Computed values

Q: What does GGA-PBEsol give for Al4Zr2C5 (R-3m)?
A: The mean atomic volume is 11.9 Å³ per atom.
Experiment gives Al4Zr2C5 (R3m) a volume of 11.86 Å³/atom (diffraction).

Task: estimate the HSE06 hybrid DFT result for a 2D sheet of HfSe2 (hafnium diselenide).
Answer: IP 5.88 eV

Task: estimate the GGA-PBE result for PbSiGe2 (P3m1) (+1.5% biaxial strain in the (0001) plane).
Answer: lattice constant a 4.262 Å, lattice parameter c 7.037 Å, ρ_calc 5.709 g/cm3, nearest-neighbor distance averaged over all atoms 2.531 Å, minimum distance from Pb to its nearest neighbors 2.700 Å and largest Pb–ligand distance in the first coordination shell 2.785 Å

Task: estimate the revTPSS result for WReO6 (Cmmm) (on the lattice of WMoO6).
Answer: density of states N(E) averaged over approximately EF ± 0.4 eV 0.212 states/eV per atom

Q: What does GGA-PBEsol give for L12 VPd3 (remark: not the ground state)?
A: The mean atomic volume is 14.2 Å³ per atom.
Experimentally, VPd3 (I4/mmm) has a volume of 14.34 Å³/atom (diffraction).

Task: estimate the PET-MAD-S 1.6 (machine-learned potential) result for Ag2CdSiSe4 (I-4) (remark: without LO-TO splitting).
Answer: maximum zone-center phonon frequency (no LO-TO splitting) 380 cm⁻¹

Task: estimate the rev-vdW-DF2 result for Ba3ZrTi2O9 (Pmm2) (+2% uniaxial strain along [001]).
Answer: calculated lowest direct band-gap energy E_dir 2.610 eV

Q: What does r2SCAN meta-GGA give for AgCuSn (I4mm) (at 16 GPa)?
A: The density of states N(E) averaged over approximately EF ± 0.2 eV is 0.235 states/eV per atom and the Fermi-surface average of vF is 11.38 10⁵ m/s.